DFT results

Cs24 Lu1 O48 Pr7 Sb16 (P-3m1) by r²SCAN -> crystallographic density Dx 5.28 g/cm^3, energy relative to the most stable decomposition products 1 meV per atom
Mo2 Nb1 Ti2 (R-3m) by r²SCAN (remark: the magnetic order is undecided) -> largest local moment 0.14 μB, Js 0.05 T, abs(P(EF)) 2 %, min(E_non-FM) − EFM 1 meV per magnetic atom
Bi1 Ga1 O6 Te1 (P-31c) by r²SCAN -> formation energy from the elements -1.49 eV atom⁻¹
rock-salt scandium mononitride by r²SCAN -> formation energy from the elements -2.18 eV atom⁻¹; vs experiment: formation enthalpy = -285 kJ/mol (298 K)
NaGdS₂ (sodium gadolinium sulfide) (R-3m) by HSE06 -> theoretical minimum direct band gap 3.20 eV; vs experiment: NaGdS2 (R-3m): optical gap = 3.76 eV (at room temperature, from photoluminescence excitation spectra, on an Eu-doped single crystal)
Ni5O6 (C2/m), (10-1) surface by r2SCAN+U+rVV10 -> surface energy γ 1.14 J/m^2
wurtzite-derived zinc titanium nitride by r²SCAN -> incompressibility 171 GPa
Mo1 O16 P4 Y3 (P1) by HSE06 -> theoretical minimum direct band gap 4.09 eV
Fe3Co3Si2 (Pmmm) by r²SCAN -> formation energy from the elements -0.32 eV atom⁻¹
Cu3AsSe4 (P-43m), (110) surface by BEEF-vdW, on RPBE's structures -> energy of adsorption Ead of hydrogen at the BEEF-vdW level -0.07 eV, E_ads of CO (BEEF-vdW) -0.52 eV, ΔE_H* − ΔE_CO* (BEEF-vdW) 0.45 eV
Lu1 Te2 Tl1 (R-3m) by r2SCAN+rVV10 -> mean atomic volume 33.0 Å³/atom
rutile germania (P4₂/mnm) by r2SCAN+U -> shear modulus μ 149 GPa, E 373 GPa; vs experiment: shear modulus = 150.9 GPa (rutile, 293 K, Hill average of single-crystal elastic constants, ultrasonic pulse), Young's modulus = 378 GPa (tetragonal, isotropic average)
K1 Li1 O1 (Cmce), (100) slab by r²SCAN -> surface energy γ 0.20 J/m^2
Lu3Al5O12 (Ia-3d), (110) surface by r²SCAN -> surface energy γ 2.40 J/m^2
Bi4 S1 Te5 (R-3m) by r2SCAN+rVV10 -> crystallographic density Dx 7.44 g/cm^3, energy relative to the most stable decomposition products 3 meV per atom, cohesive energy per atom 2.85 eV atom⁻¹
S1 Sn4 Te3 (Pmn2₁) by HSE06 -> theoretical minimum direct band gap 0.59 eV, theoretical band gap including spin-orbit coupling 0.39 eV, crystallographic density Dx 5.85 g/cm^3, energy relative to the most stable decomposition products 44 meV per atom
Al2 Ir1 O6 (P4₂/mnm), neutral O vacancy defect (Vac_O), O-rich by r²SCAN -> formation energy 2.38 eV
Ti3Re2Ni (P4/mmm) by r²SCAN -> formation energy from the elements -0.46 eV atom⁻¹
As2 Sc7 Te2 (Imm2), (010) slab by RPBE -> RPBE adsorption energy of H -1.08 eV, energy of adsorption of OH (GGA-RPBE) -2.54 eV, RPBE adsorption energy of H relative to that of OH 1.46 eV
Al1 Fe3 Si2 (P4/mmm), (102) slab, no spin by r²SCAN -> WF 4.48 eV
Ba1 Ga1 N1 (C2/m), (20-3) slab by r²SCAN -> surface energy γ 0.67 J/m^2
Ni1 Si1 Tb2 (Amm2) by r²SCAN (remark: 4f moments left out) -> magnetization M 0.00 μB/atom
LaSb (P4/mmm) by r2SCAN+rVV10 -> shear modulus μ 15 GPa, E 41 GPa
As3 Ca2 Pd9 (C2/c), C interstitial (Cᵢ) by r²SCAN -> E_bind (single C interstitial) -2.42 eV, relaxation volume Ω_rel of an interstitial carbon atom 8.1 Å3, change in total magnetization of the cell upon insertion of one C atom 0.00 μB
Cd1 Ru3 Ta2 (P4/mmm) by r²SCAN -> incompressibility 207 GPa
Be1 F1 O4 P1 Sr1 (Cc) by HSE06 -> theoretical Eg 7.99 eV
Cd1 O3 Zn2 (Cc) by HSE06 -> theoretical minimum direct band gap 1.72 eV, theoretical band gap including spin-orbit coupling 1.72 eV
NaBC₄N₄ (sodium tetracyanoborate) (Fd-3m) by HSE06 -> formation energy from the elements 0.04 eV atom⁻¹
As2 K3 Te4 (P2₁/c) by DD-RSH-CAM with spin-orbit coupling -> theoretical Eg 2.21 eV
CeTmRu (Pnma), (111) surface by r²SCAN -> WF 2.76 eV
Bi1 Pd6 Tm1 (Fm-3m) by r²SCAN -> formation energy from the elements -0.57 eV atom⁻¹
Cs1 N2 Nb1 (Fd-3m) by r2SCAN+rVV10 -> magnetization M 0.00 μB/atom